First-principles data

B2 CoTi | SevenNet-l3i5 (machine-learned potential) | formation energy from the elements: -0.44 eV atom⁻¹; vs measured: formation enthalpy -82.6 kJ/mol (298 K, direct synthesis calorimetry)
GaAl4P5 (Imm2) | PBEsol+D3 (remark: doubtful: it includes the strain energy of another functional's geometry) | formation energy from the elements: -0.54 eV atom⁻¹
BiNbTe4 (#74) | DFT-PBEsol | formation energy from the elements: -0.20 eV atom⁻¹
ScGaAl2N4 (#6) | DFT-PBEsol | formation energy from the elements: -1.28 eV atom⁻¹
Zn3SiSe (#156) | MACE-MPA-0 (machine-learned potential) | formation energy from the elements: -0.01 eV atom⁻¹
CsSrAl7Ge (#99) | PET-OMat-S (machine-learned potential) | formation energy from the elements: -0.07 eV atom⁻¹
K2WAgF6 (#225) | SCAN (remark: doubtful: it includes the strain energy of another functional's geometry) | formation energy from the elements: -2.09 eV atom⁻¹
SrPbH4 (P-6m2) | WC (remark: doubtful: it includes the strain energy of another functional's geometry) | formation energy from the elements: -0.15 eV atom⁻¹
GaBP2 (#156) | vdW-DF-C09 | formation energy from the elements: -0.15 eV atom⁻¹
CoCuSn8 (C222) | DFT-PBE (remark: doubtful: it includes the strain energy of another functional's geometry) | formation energy from the elements: 0.01 eV atom⁻¹
LiIrIn2 (#225) | DFT-r2SCAN | formation energy from the elements: -0.42 eV atom⁻¹
ZrTaMn (#74) | SevenNet-0 (machine-learned potential) (remark: doubtful: it relaxed to a cell whose proportions differ from the given one's by over 8%) | formation energy from the elements: 0.02 eV atom⁻¹
ZrSi3C4 (#156) | SevenNet-0 (machine-learned potential) | formation energy from the elements: -0.17 eV atom⁻¹
Cd4S3Te (R-3m) | DFT-r2SCAN | formation energy from the elements: -0.62 eV atom⁻¹
GeSi9C4 (#8) | optB88-vdW (remark: doubtful: it includes the strain energy of another functional's geometry) | formation energy from the elements: 0.20 eV atom⁻¹
SiSSe (#156) | rev-vdW-DF2 | formation energy from the elements: -0.48 eV atom⁻¹